Computed values

r2SCAN meta-GGA gives yttrium oxybromide (YOBr) (P4/nmm) a volume of 21.0 Å³/atom.
HSE06 hybrid DFT gives Hg4Se3Te (R3m) (+2.4% biaxial strain in the (11-20) plane) a volume of 31.8 Å³/atom.
BLYP predicts that strontium nitride fluoride (Sr2NF) (R-3m) has a volume of 20.1 Å³/atom.
BEEF-vdW predicts that Sn6SiC (P3m1) has a volume of 29.9 Å³/atom.
r2SCAN meta-GGA predicts that PbS2 (I4/mcm) has a volume of 23.8 Å³/atom.
DFT (PBEsol) gives LaMoN3 (Ama2) a volume of 15.9 Å³/atom.
vdW-DF-C09 predicts that CaLaAuGa (F-43m) has a volume of 24.4 Å³/atom.
PET-OMat-S (machine-learned potential) predicts that In2AlGaN3As (Cm) has a volume of 16.3 Å³/atom.
DFT (PBEsol) gives Ga2Sc2AlN5 (R3m) a volume of 9.9 Å³/atom.
HSE06 hybrid DFT gives Ta7Pt (I4/mmm) (-0.5% [100] uniaxial strain) a volume of 17.5 Å³/atom.
HSE06 hybrid DFT gives BaPtTe (I41md) a volume of 29.0 Å³/atom.
r2SCAN meta-GGA predicts that Mo2IrRh (P4/mmm) has a volume of 14.6 Å³/atom.
MACE-MPA-0+D3(BJ) (machine-learned potential) predicts that ScZrTaO6 (P42nm) (-1.2% biaxial strain in the (001) plane) has a volume of 12.2 Å³/atom.
r²SCAN+D4 gives Zn2Si (Fm-3m) (+1% biaxial strain in the (001) plane) a volume of 16.5 Å³/atom.
HSE06 hybrid DFT predicts that Li2PbGeTe2SSe (Cm) has a volume of 26.9 Å³/atom.
vdW-DF predicts that NiO2F2 (P-1) (-2.4% uniaxial strain along [010]) has a volume of 12.0 Å³/atom.
r²SCAN+rVV10 predicts that Cu2CaSnSSe3 (Cm) has a volume of 24.4 Å³/atom.
HSE06 hybrid DFT predicts that palladium (Pd) (Fm-3m) (+1.6% [111] uniaxial strain) has a volume of 15.0 Å³/atom. As measured, unstrained Pd (Fm-3m) has a volume of 14.71 Å³/atom (diffraction).
PET-MAD-S 1.6 (machine-learned potential) gives V2CN (P3m1) a volume of 8.8 Å³/atom.
r²SCAN+D3(BJ) predicts that Sn2NbTe2 (I4/mmm) has a volume of 25.1 Å³/atom.
r2SCAN meta-GGA predicts that K2CdF6 (Fm-3m) has a volume of 15.7 Å³/atom.
HSE03 gives Ti2HfSn (Cmcm) a volume of 19.0 Å³/atom.
vdW-DF gives Cd5Ag (P-6m2) a volume of 22.8 Å³/atom.
HSE06+D3(BJ) gives indium sulfide (In2S3) (Cm) a volume of 21.8 Å³/atom. In experiments on In2S3 (R-3c), the volume is 21.83 Å³/atom (diffraction).